{"compound": "PbCdS2 (lead cadmium sulfide)", "space_group": "I-42d", "system": "with the lattice vectors of PbZnS2", "method": "GGA-PBEsol", "calculated Eg [eV]": 1.20}
{"compound": "SnZn4Se5 (tin zinc selenide)", "space_group": "I4/mmm", "method": "r²SCAN", "volumetric mass density [g/cm3]": 6.282, "mean nearest-neighbour distance [angstrom]": 2.620, "unit-cell parameter a [angstrom]": 3.895, "c lattice constant [angstrom]": 27.01, "average nearest-neighbor distance at the 6-coordinate Sn site [angstrom]": 2.785}
{"compound": "MgAl2PbO6", "space_group": "P-3m1", "method": "rev-vdW-DF2", "formation energy [eV/atom]": -2.34}
{"compound": "Ti-Nb-Mo-Co compound TiNbMoCo", "space_group": "Imm2", "method": "GGA-PBEsol", "calculated Eg [eV]": 0.00}
{"compound": "MnSnS3", "space_group": "P21/m", "system": "spins alternating (010) planes", "method": "r²SCAN+rVV10", "largest on-site spin moment [Bohr magnetons]": 4.017}
{"compound": "CaInAlSe4 (calcium indium aluminum selenide)", "space_group": "I-4", "method": "GLLB-SC", "remark": "doubtful", "orientationally averaged effective hole mass (harmonic average) [m₀]": 1.608}
{"compound": "hcp ruthenium metal", "method": "GGA-PBEsol", "DOS within ~0.2 eV of EF [states/eV per atom]": 0.772, "mean Fermi velocity ⟨vF⟩ [10⁵ m/s]": 6.925}
{"compound": "C14H16Sb2S6", "space_group": "P-1", "system": "at p = 4 GPa", "method": "r²SCAN+rVV10+SOC", "V/N [Å³ per atom]": 10.3}
{"compound": "Mn-Ni compound MnNi6", "space_group": "R-3m", "method": "MACE-MPA-0 (machine-learned potential)", "G_Hill [GPa]": 83.09, "Hill-averaged Young's modulus [GPa]": 216.4, "c11 [GPa]": 310.4, "c12 [GPa]": 120.4, "c13 [GPa]": 105.4, "c33 [GPa]": 358.2}
{"compound": "Ag4Cd2SnGeS8", "space_group": "Pm", "system": "at p = 4.5 GPa", "method": "GGA-PBEsol", "V/N [Å³ per atom]": 21.6}
{"compound": "Sc-Rh-Co-Cd compound Sc4RhCo2Cd", "space_group": "R-3m", "method": "r²SCAN", "net magnetic moment μ [μB/atom]": 0.17}
{"compound": "Nb-Ag compound NbAg3", "space_group": "P4/nmm", "method": "HSE", "DOS within ~0.2 eV of EF [states/eV per atom]": 0.375}
{"compound": "Cu-Ti compound CuTi", "space_group": "Pm-3m", "system": "with the lattice vectors of CuZr", "method": "LDA", "DOS within ~0.2 eV of EF [states/eV per atom]": 1.207, "mean Fermi velocity ⟨vF⟩ [10⁵ m/s]": 2.303, "DOS spin polarization near EF [%]": -3.31, "largest on-site spin moment [Bohr magnetons]": 0.610}
{"compound": "Pd3Co", "space_group": "P63/mmc", "system": "+1.5% biaxial strain in the (0001) plane", "method": "PBEsol+DMFT", "calculated Eg [eV]": 0.00}
{"compound": "Rb4Mg2SnSi", "space_group": "Amm2", "method": "WC", "formation energy [eV/atom]": -0.05}
{"compound": "MnAuAg", "space_group": "I4mm", "method": "LDA", "DOS within ~0.2 eV of EF [states/eV per atom]": 0.335, "mean Fermi velocity ⟨vF⟩ [10⁵ m/s]": 7.218, "DOS spin polarization near EF [%]": -10.47, "largest on-site spin moment [Bohr magnetons]": 3.580}
{"compound": "Cr-Pt compound Cr3Pt13", "space_group": "Amm2", "system": "with the lattice vectors of Cr3Ir13", "method": "GGA-PBEsol", "mean nearest-neighbour distance [angstrom]": 2.604, "average nearest-neighbor distance at the 12-coordinate Pt site [angstrom]": 2.685}
{"compound": "tetragonal lanthanum vanadate", "space_group": "I41/amd", "system": "biaxially strained by +1.5% in the (001) plane", "method": "MS0", "calculated smallest direct gap [eV]": 3.626}
{"compound": "Ta-Mo compound Ta7Mo", "space_group": "R-3m", "method": "r²SCAN", "unit-cell parameter a [angstrom]": 4.637, "c lattice constant [angstrom]": 22.87, "volumetric mass density [g/cm3]": 15.94, "mean nearest-neighbour distance [angstrom]": 2.813}
{"compound": "Ti-Ir-Rh-Ga compound TiIrRhGa", "space_group": "I-4m2", "method": "HSE", "calculated Eg [eV]": 0.00}
{"compound": "In2SnGeGa2Te6", "space_group": "Amm2", "method": "LDA", "calculated Eg [eV]": 0.00}
{"compound": "CsMnSb (cesium manganese antimonide)", "space_group": "P4/nmm", "method": "LDA (VWN)", "net magnetic moment μ [μB/atom]": 0.00}
{"compound": "Ba3CaGe2O8", "space_group": "P-3m1", "method": "MACE-MPA-0 (machine-learned potential)", "G_Hill [GPa]": 36.33, "Hill-averaged Young's modulus [GPa]": 93.11, "c11 [GPa]": 113.7, "c12 [GPa]": 47.95, "c13 [GPa]": 39.67, "c33 [GPa]": 162.2}
{"compound": "zinc orthotitanate", "space_group": "P4322", "system": "biaxially strained by +1.5% in the (001) plane", "measured": "unstrained Zn2TiO4 (cubic inverse spinel, Fd-3m): optical gap 3.56 eV (direct Tauc plot, phase assigned within multiphase powder, diffuse reflectance Tauc plot)", "method": "mBJ", "calculated Eg [eV]": 3.56}
{"compound": "Mg2CuHg3O6 (magnesium copper mercury oxide)", "space_group": "C2/m", "method": "r²SCAN", "formation energy [eV/atom]": -1.27}
{"compound": "Hf-Nb-In compound HfNb2In", "space_group": "P4/mmm", "method": "SCAN", "remark": "doubtful", "mean Fermi velocity ⟨vF⟩ [10⁵ m/s]": 2.719}
{"compound": "36H-silicon carbide", "system": "uniaxial strain ∥ [0001]: +1.5%", "measured": "unstrained SiC (cubic, F-43m): smallest direct gap 6.0 eV (300 K)", "method": "r²SCAN+D4", "calculated smallest direct gap [eV]": 3.354}
{"compound": "Ir-Li-Al compound Ir6LiAl5", "space_group": "Cmmm", "system": "uniaxial strain ∥ [001]: +1%", "method": "r²SCAN", "d_max from Li to its first coordination shell [angstrom]": 2.591, "mean strain normal to the load axis [%]": -0.250}
{"compound": "GeSb6S10", "space_group": "R-3m", "system": "at p = 0.5 GPa", "method": "B1WC", "calculated smallest direct gap [eV]": 0.868}
{"compound": "Ag2SiS3", "space_group": "P21/c", "system": "+2% biaxial strain in the (001) plane", "method": "GGA-PBEsol", "orientationally averaged effective hole mass (harmonic average) [m₀]": 2.217, "strain energy [meV per atom]": 2.897, "average in-plane stress (σxx + σyy)/2 (tensile > 0) [GPa]": 1.157}
{"compound": "1T-VS2", "space_group": "P-3m1", "system": "at 6 GPa", "measured": "VS2 (P-3m1) at ambient pressure: a = 3.231, c = 5.709 Å (powder, 5 K, synchrotron X-ray diffraction)", "method": "r²SCAN+D3(BJ)", "unit-cell parameter a [angstrom]": 3.122, "c lattice constant [angstrom]": 5.431, "volumetric mass density [g/cm3]": 4.168, "mean nearest-neighbour distance [angstrom]": 2.311, "minimum distance from S to its nearest neighbors [angstrom]": 2.311, "d_max from S to its first coordination shell [angstrom]": 2.311}
{"compound": "LiIr2AgO6 (lithium iridium silver oxide)", "space_group": "R3", "system": "uniaxial strain ∥ [11-20]: +1%", "method": "GGA-PBEsol", "DOS within ~0.2 eV of EF [states/eV per atom]": 0.632, "strain energy [meV per atom]": 0.494, "σ (uniaxial, tension positive) [GPa]": 1.521}